LDA predicts that P₂Ru₂Y in #139 has a volume of 15 Å³/atom.

NEVPT2 predicts that BeAl2O4 in Pnma has a vertical excitation energy to the ⁴T2 state of Cr(III) of 2.19 eV and a ⁴A2→⁴T1(F) transition energy of Cr³⁺ of 3.22 eV.

r2SCAN gives the Al₆As₈BeZn (110) surface in #216 a surface energy γ of 0.7 J/m².

r²SCAN+rVV10 gives the (112) surface of ZrVAs in I4/mmm a surface energy γ of 1.9 J/m².

PBE predicts that GaMgY in #189 has a heat of formation of -0.5 eV/atom.

r²SCAN+rVV10 gives the (0001) surface of CuBr in P63/mmc a semilocal EA of 4.62 eV and a depth of the valence band maximum below the vacuum level in semilocal DFT of 5.46 eV.

r2SCAN gives B₄Ba₂Rh₅ in #69 a ρ of 8.35 g/cm3, a formation energy ΔEcp relative to the most competing phases of 6 meV/atom, an E_coh of 5.61 eV/atom and a total density of states (TDOS) at EF of 0.44 per eV per atom.

r2SCAN predicts that the AlBaP₂Rh₃ (001) surface in #129 has a surface energy γ of 0.7 J/m².

r2SCAN predicts that δ′-NTi₂ in #141 has a net magnetization of 0.0 Bohr magnetons per atom.

r2SCAN gives CuS in #164 a volume of 18 Å³/atom. In the lab, CuS (P63/mmc) shows a volume of 17.01 Å³/atom (diffraction).

r²SCAN+rVV10 predicts that AlCNTh in #186 has a net magnetization of 0.0 Bohr magnetons per atom.

r2SCAN gives the (0001) surface of CsLaCu2Sb2 in P-3m1 (another cut) a surface energy γ of 0.6 J/m².

PET-MAD gives the (111) surface of IrZnSn in F-43m a transition-state energy for H₂O dissociation (MLIP energies and geometries) of 0.31 eV, a non-dissociative H₂O adsorption energy for structures optimised and evaluated with a machine-learning interatomic potential of -0.34 eV and a H₂O dissociation final-state energy EFS (adjacent fragments, ML potential energies and geometries) of -0.43 eV.

r2SCAN gives HgIn2Se4 in P-42m a volume of 29 Å³/atom. Measurements on HgIn2Se4 (I-4) find a volume of 28.00 Å³/atom (diffraction).

r²SCAN+rVV10 gives Ra2Ca2Bi2O in Imm2 a volume of 34 Å³/atom.

VASP (PBEsol with hybrid band edges) gives SnSe with 10^16 potassium dopant atoms per cubic centimetre, synthesized at 400 °C with the anion share set to 1 a base-10 logarithm of the hole concentration per cm³ of 18.57, a common logarithm of the compensating charge per cubic centimetre of 12.61 and a supersaturation (μ − μ_sat) of -0.437 eV.

r2SCAN gives the tetragonal BW (110) surface a surface energy γ of 2.5 J/m².

r²SCAN+rVV10 gives BaBr₄Zn in #19 a ρ of 4.34 g/cm3, a formation energy ΔEcp relative to the most competing phases of 15 meV/atom and an E_coh of 3.41 eV/atom.

r²SCAN+U predicts that CrO₅V in #85 has a highest magnetic moment on any atom of 0.78 Bohr magnetons, a μ_0M_s of 0.00 T and an energy advantage of parallel spin alignment over the best alternative arrangement of -8 meV per magnetic atom.

Quantum ESPRESSO (PBE, equivalent core) gives the Br–Si–O–Si–H dimer structure a right-atom Si 2p core level shift of 1.07 eV.

HSE06 gives Cl₆Li₂Pd in #162 a theoretical band gap Eg of 1.9 eV.

r2SCAN gives Hf₂InO₈Ta in #15 a net magnetization of 0.0 Bohr magnetons per atom.

r2SCAN gives the beta-Be (211) surface a vacuum work function of 4.7 eV. When Be (hcp, P63/mmc) is measured, the work function is 4.98 eV.

r²SCAN+rVV10 gives Ag₄Ba₃S₅ in #2 a heat of formation of -1.3 eV/atom.

r²SCAN+rVV10 gives Cl₃Cu₅Te in #160 a ρ of 5.22 g/cm3, a formation energy ΔEcp relative to the most competing phases of 204 meV/atom and an E_coh of 3.25 eV/atom.

r2SCAN gives Ca3V2O8 in C2/c a net magnetization of 0.0 Bohr magnetons per atom.

PET-MAD, by classical dynamics gives Cu₂GeS₄Zr in #12 (element: Cu, temperature: 600, vacancies: 0) (remark: an upper limit) a log10 D*(Cu) at 600 K (value or upper limit, perfect crystal, universal-potential MD) of -6.19 cm²/s and a log ionic conductivity log₁₀ σ_Cu at 600 K, or its upper bound, from universal-potential MD simulations of the ideal crystal of -1.52 S/cm.

PBE gives La₃Tl₅ in #63 a volume of 31 Å³/atom.

VASP (PBEsol with hybrid band edges) predicts that Cu₂O with 10^16 nitrogen dopant atoms per cubic centimetre, synthesized at 1100 °C with the anion share set to 1 has an acceptor ionization energy EA of 0.512 eV, a base-10 logarithm of the equilibrium solubility in cm⁻³ of 15.93 and a supersaturation (μ − μ_sat) of 0.0180 eV.

r2SCAN predicts that Al₄La₂Th in #71 has a net magnetization of 0.1 Bohr magnetons per atom.

PBEsol gives Ge₄Mg₂O₁₈TeZn₅ in #143 a ρ of 5.90 g/cm3.

Our DFT code (r²SCAN) gives 4H-SiC, doped with 10^20.35 cm⁻³ Al, grown at 2200 °C with anion share 1 a base-10 logarithm of the hole concentration per cm³ of 20.35, a base-10 logarithm of the equilibrium solubility in cm⁻³ of 20.65 and a supersaturation (μ − μ_sat) of -0.303 eV.